Al2Cu9Sc [C2/m, monoclinic], neutral Cu on the Al site (Cu_Al), periodic cell with 36 atoms by r2SCAN → DOS near E_F (about ±0.4 eV) 0.446 states/eV per atom
Mn5B2Ga [I4/mcm] by SCAN+rVV10 → DOS near E_F (about ±0.4 eV) 0.482 states/eV per atom, spin polarisation in the vicinity of the Fermi level -5.12 %, max. atomic spin moment m_s 2.857 μB
β-gallium(II) sulfide [P6_3/mmc, hexagonal], B atom occupying a Ga lattice site (B_Ga), 1 in every 16 substituted by LDA → computed max. energy gap near E_F 1.166 eV, computed gap between the highest occupied and lowest unoccupied levels 1.166 eV; vs experiment: undoped GaS (beta polytype, hexagonal, P63/mmc): band gap = 2.53 eV (300 K, photomodulated reflectance)
Ru2GeSi [Fm-3m, cubic] by r2SCAN → a 5.925 Å, ρ_calc 9.669 g/cm³, ⟨d_NN⟩ 2.566 Å, minimum nearest-neighbour distance 2.566 Å
In2Ag2Te3S [C2, monoclinic] by PET-MAD-S 1.6 (machine-learned potential) → heat of formation -0.42 eV atom⁻¹
CrTaC2 [P4/mmm] by MACE-MPA-0 (machine-learned potential) → min. optical phonon freq. at Γ (imag. as negative) -132.8 1/cm
Ni2Pt3Fe5 [P4/mmm, tetragonal], Pd atom occupying a Ni lattice site (Pd_Ni), 25% Pd-doped by r2SCAN → DOS near E_F (about ±0.4 eV) 0.659 states/eV per atom, spin polarisation in the vicinity of the Fermi level -55.92 %, total magnetic moment per cell 35.62 μB, max. atomic spin moment m_s 3.251 μB
Fe2Nb2Sc2Si3Ge [Cm, monoclinic] by HISS+SOC (remark: doubtful: it includes the strain energy of another functional's geometry) → ScNbFeSi2–ScNbFeGe2 mixing energy (C2/m endmembers as reference) 33.00 meV per atom
FeRuP4 [P2/m, monoclinic], (110) surface plane, film thickness 9.7 Å by r2SCAN → computed electronic band gap 0.00 eV
Ti2FeIn [P-1] by BEEF-vdW → DOS near E_F (about ±0.4 eV) 0.864 states/eV per atom
Ag4TaVP2O12 [Cm] by PBEsol (remark: doubtful) → electron band mass 3.50 m₀
Ga2AsSb [P3m1, trigonal], Al atom occupying a Ga lattice site (Al_Ga) (next to 4 Sb), 1 in every 16 substituted by PBEsol → substitution energy 0.07 eV
Cd4MgO5 [I4/m, tetragonal], (001) surface plane, film thickness 6.9 Å by HSE06 → computed minimum direct band gap 1.958 eV
Al4CoTi [Amm2, orthorhombic] by EAM (force field) → min. optical phonon freq. at Γ (imag. as negative) 149.1 1/cm
NiEuGe3 [I4mm, tetragonal], (100) surface plane, film thickness 8.6 Å by r2SCAN → DOS near E_F (about ±0.2 eV) 0.755 states/eV per atom, spin polarisation in the vicinity of the Fermi level 58.78 %, max. atomic spin moment m_s 6.841 μB
CdRaSbF [P4/nmm, tetragonal], neutral Sb vacancy defect (Vac_Sb), 32-atom supercell, elemental reference states by BEEF-vdW (remark: doubtful: it includes the strain energy of another functional's geometry) → E_f 1.20 eV